Calculated properties

HSE06 hybrid DFT gives CaIn2O4 (space group Fd-3m) a calculated minimum direct band gap of 3.58 eV, a calculated SOC-corrected band gap of 3.58 eV, a density ρ of 5.57 g cm⁻³ and an E_compound − E_competing phases of -21 meV/atom. In the lab, CaIn2O4 (Pnma) shows a band gap of 3.2 eV (powder, approximate, RuO2-loaded photocatalyst). In the lab, CaIn2O4 (orthorhombic, Pnma) shows a band gap of 3.88 eV (powder, diffuse reflectance).
r2SCAN meta-GGA gives In4Nb7Mo5O24 (space group Pm) a bulk elastic modulus of 81 GPa.
HSE06+D3 gives ZnGaPS (space group R3m) an average volume per atom of 20 Å³/atom.
r2SCAN meta-GGA gives a (102)-oriented TlCu₄S₃ surface (space group P4/mmm) a vacuum work function of 4.9 eV.
r2SCAN meta-GGA predicts that a (010)-oriented Si₃₉C₄₁ surface (space group Pm) has an E_surf of 2.7 J/m2.
r2SCAN meta-GGA gives Mg₃Pt₁₇Ga₄ (space group I4/mmm) an elastic shear modulus of 74 GPa and a modulus of elasticity in tension of 199 GPa.
r2SCAN meta-GGA predicts that Ti₇Pt₈AlSi₈ (space group F-43m) has an elastic shear modulus of 61 GPa and a modulus of elasticity in tension of 165 GPa.
r2SCAN meta-GGA predicts that AlNb₄N₅ (space group P6₃/mmc) has an average volume per atom of 10 Å³/atom.
r2SCAN meta-GGA gives HfPt₅Be (space group P4/mmm) an average volume per atom of 15 Å³/atom.
r2SCAN meta-GGA gives a (100)-oriented WAl₂C₃ surface (space group Cmc2₁) an E_surf of 1.8 J/m2.
r2SCAN+rVV10 gives Ni₂Nb₉S₆ (space group P-62m) an elastic shear modulus of 60 GPa and a modulus of elasticity in tension of 155 GPa.
r2SCAN meta-GGA gives Mg3Pt6HgGa2 (space group P4/mmm) a net magnetic moment μ of 0.0 Bohr magnetons per atom.
r2SCAN+rVV10 predicts that NaLi₂Co₄Ga₅ (space group P4/nmm) has a formation energy of -0.2 eV per atom.
r2SCAN+rVV10 gives Sc₄Zr₉S₂₄ (space group P-31m) a density ρ of 3.46 g cm⁻³, an E_compound − E_competing phases of 30 meV/atom and a cohesive energy (E_coh) of 5.78 eV per atom.
DFT-LDA gives ZrIrHg (space group Cmcm) an average volume per atom of 18 Å³/atom.
r2SCAN meta-GGA gives Li₉Ti₂₀N₃₀ (space group C2) an average volume per atom of 10 Å³/atom.
r2SCAN meta-GGA predicts that stage-1 LiC₆ has a surface energy weighted by Wulff facet area fractions of 0.94 J/m2, a surface area fraction of the dominant form on the equilibrium crystal shape of 51 %, a particle flatness (Wulff model) of 5.6, an elongation of the equilibrium crystal habit of 1, a sphericity of the equilibrium crystal shape of 0.59 and a formation energy of a 5-nanometer particle of 0.075 eV per atom.
r2SCAN meta-GGA predicts that CrZr₂V₂O₁₂ (space group Pbcn) has an average volume per atom of 17 Å³/atom.
r2SCAN+U gives La₄GeV₃O₁₆ (space group C222) a density ρ of 4.70 g cm⁻³, an E_compound − E_competing phases of 60 meV/atom and a DOS at the Fermi level of 0.25 per eV per atom.
r2SCAN meta-GGA predicts that a (010)-oriented Nd₂Ni₂In surface (space group Cmmm) (without spin polarization) has an E_surf of 1.1 J/m2.
DFT-LDA predicts that Sr2TiGeO6 (space group P4/mmm) has an ionisation energy of a hydrogen-like donor of 1.26 meV, a donor Bohr radius of 79.9 Å and a static permittivity ε_s in the screened Coulomb potential of a point charge of 73.1.
HSE06 hybrid DFT gives ZrWTeO8 (space group P1) a calculated electronic band gap of 3.2 eV.
r2SCAN meta-GGA predicts that ZrTc₄Ge₂ (space group P4₂/mnm) has an elastic shear modulus of 65 GPa and a modulus of elasticity in tension of 178 GPa.
r2SCAN+rVV10 gives CsRbTe3 (space group Cmc21) a density ρ of 4.67 g cm⁻³, an E_compound − E_competing phases of 12 meV/atom and a cohesive energy (E_coh) of 2.71 eV per atom.